First-principles data

monoclinic barium yttrium gold sulfide (Ba2YAu5S6) (#12)
functional: PBEsol
density ρ: 8.233 g cm⁻³
⟨d_NN⟩: 2.556 Å
lattice parameter a: 13.95 Å
unit-cell parameter b: 4.182 Å
length of lattice vector c: 10.68 Å
cell angle beta (conventional cell): 93.77 deg

NbPdGe (I4mm)
functional: r2SCAN
density ρ: 9.536 g cm⁻³
⟨d_NN⟩: 2.662 Å
lattice parameter a: 2.989 Å
length of lattice vector c: 10.60 Å
avg. NN distance at the Ge site (12 neighbors): 2.793 Å

triclinic SiGe3N4O2 (#1)
functional: r2SCAN
density ρ: 4.362 g cm⁻³
⟨d_NN⟩: 1.739 Å
lattice parameter a: 5.351 Å
unit-cell parameter b: 5.537 Å
length of lattice vector c: 5.802 Å
average distance between Ge and its 4 nearest neighbours: 1.819 Å

monoclinic ordered Sn0.5Ge0.5 (#12)
functional: PBEsol
density ρ: 7.040 g cm⁻³
⟨d_NN⟩: 2.736 Å
lattice parameter a: 6.151 Å
unit-cell parameter b: 5.568 Å
length of lattice vector c: 5.979 Å
cell angle beta (conventional cell): 118.2 deg

hexagonal Y-Au-Sn compound YAuSn (#186)
functional: r2SCAN
density ρ: 9.511 g cm⁻³
⟨d_NN⟩: 2.865 Å
lattice parameter a: 4.669 Å
length of lattice vector c: 7.482 Å
avg. NN distance at the Sn site (3 neighbors): 2.806 Å
experimental value: a = 4.636, c = 7.373 Å (diffraction)

monoclinic In4S4TeSe (#12)
functional: HSE06
density ρ: 5.071 g cm⁻³
⟨d_NN⟩: 2.624 Å
lattice parameter a: 6.603 Å
unit-cell parameter b: 12.54 Å
length of lattice vector c: 6.600 Å
cell angle beta (conventional cell): 107.9 deg

In4P3N (P-43m)
functional: r2SCAN
density ρ: 5.142 g cm⁻³
⟨d_NN⟩: 2.357 Å
lattice parameter a: 5.676 Å
average distance between P and its 4 nearest neighbours: 2.534 Å
average distance between N and its 4 nearest neighbours: 2.251 Å

Ba4In3Ga3Si2 (Imm2)
functional: r2SCAN
density ρ: 5.218 g cm⁻³
⟨d_NN⟩: 2.924 Å
lattice parameter a: 4.513 Å
unit-cell parameter b: 20.72 Å
length of lattice vector c: 7.889 Å
average distance between Ga and its 3 nearest neighbours: 2.592 Å